When wurtzite MgTe [P63mc] (started as Cmc21) is calculated with PBEsol, the ρ is 3.775 g/cm^3, the average nearest-neighbour interatomic distance is 2.788 Å, the unit-cell edge length a is 4.562 Å, the unit-cell edge length c is 7.413 Å and the shortest distance between magnesium and a neighbouring atom is 2.788 Å. In the lab, it shows a density of 3.86 g/cm³ (wurtzite, calculated (X-ray) density) and a = 4.54, c = 7.39 Å (wurtzite, 298 K).

When Ta2AsP [P-6m2] (+3% uniaxial strain along [11-20]) is calculated with PBEsol, the lowest zone-centre optic mode frequency (negative when imaginary) is 152.0 1/cm.

When YScGa<sub>2</sub>N<sub>4</sub> [#8] is calculated with PET-OMAD-S (machine-learned potential), the lowest zone-centre optic mode frequency (negative when imaginary) is -194.5 1/cm.

We ran r²SCAN+rVV10 on cubic LaTiO<sub>3</sub> (-2.4% biaxial strain in the (001) plane) and found that its V/N is 11.8 Å^3/atom. Measurements on unstrained LaTiO3 (Pm-3m) find a volume of 12.05 Å³/atom (diffraction).

We ran PBE on NbZrO<sub>4</sub> [#115] and found that its ρ is 6.166 g/cm^3, its average nearest-neighbour interatomic distance is 2.059 Å, its unit-cell edge length a is 3.594 Å, its unit-cell edge length c is 5.174 Å and its mean distance d<sub>avg</sub> of the 4 nearest atoms from the Nb site is 2.044 Å.

We ran PBE+rVV10L on CdSnSb<sub>2</sub> [#156] (+1% uniaxial strain along [0001]) and found that its density of states within about 0.2 eV of the Fermi energy is 0.292 states/eV per atom, its strain energy is 0.521 meV/atom and its tension-positive uniaxial stress is 0.521 GPa.

When FeCl<sub>2</sub> [#12] (on the lattice of MnCl2) is calculated with optB86b-vdW, the calculated energy band gap is 0.00 eV.

We ran PBEsol on GeSn5 [I-4m2] (at 1 GPa) and found that its V/N is 32.1 Å^3/atom.

We ran PBE+U on AgVW<sub>2</sub>O<sub>8</sub> [#15] and found that its ΔE<sub>f</sub> is -2.02 eV/atom.

We ran PBE on Hf<sub>3</sub>ZrO<sub>8</sub> [#115] (+2% biaxial strain in the (110) plane) (remark: doubtful) and found that its hole effective mass (harmonic mean over directions) is 1.307 mₑ.

When cubic perovskite CsCaCl3 [Pm-3m] is calculated with PBE, the lowest zone-centre optic mode frequency (negative when imaginary) is 41.66 1/cm.

We ran PBEsol on Cu<sub>2</sub>NiPb [#225] and found that its V/N is 14.2 Å^3/atom.